Computed values

* CrMnAs in P4/nmm: r²SCAN+rVV10 cell volume per atom 15.8 Å^3/atom
* Rb2WO4 in Fddd: DFT (PBE) cell volume per atom 23.1 Å^3/atom; vs expt.: Rb2WO4 (C2/m): volume 20.38 Å³/atom (diffraction)